Calculated properties

MACE-MPA-0 (machine-learned potential) predicts that TlSbF4 in C2 (+2% biaxial strain in the (001) plane) has a volume of 24.0 Å³ per atom. Experiment gives unstrained TlSbF4 (P21/c) a volume of 18.04 Å³/atom (diffraction). MACE-MPA-0+D3(BJ) (machine-learned potential) gives ordered ZrTa0.5Nb2.5O6 in P1 an energy of formation of -2.67 eV per atom. GGA-PBEsol gives KAg2YCl6 in R-3 a mean electron mass of 0.48 electron masses. DD-RSH-CAM gives KNa2SbO4 in I-42m a computed smallest direct gap of 6.704 eV. GGA-PBEsol predicts that K2AuCoO4 in Pm has a bulk modulus of 36 GPa. LAK gives ScPdCuGe2 in I-4m2 a density of states within about 0.2 eV of the Fermi level of 0.331 states/eV per atom. GGA-PBEsol predicts that LiCuInAlS4 in I-4 has a static permittivity of 8.8. HSE predicts that ZrPtAl in P-62m has an energy of formation of -1.22 eV per atom. GGA-PBEsol predicts that MnFe2Pt in I4/mmm (remark: not the ground state) has a density of 11.75 g/cm³, a mean distance to the nearest neighbour of 2.535 Å, a lattice constant a of 3.585 Å, a lattice constant c of 7.952 Å and a mean distance from the Pt site to its 12 nearest neighbours of 2.630 Å. HSE gives NbCu3 in P4/mmm a computed band gap of 0.00 eV. GGA-PBEsol gives Hf2MnRh in P4/mmm (+1.6% uniaxial strain along [110], other dimensions held) a lowest optical phonon at the zone centre (negative if imaginary) of 78.24 cm⁻¹. GGA-PBEsol predicts that Al4N3P in Pm (+3% biaxial strain in the (001) plane) (remark: without LO-TO splitting) has a top optical phonon of 681 cm⁻¹.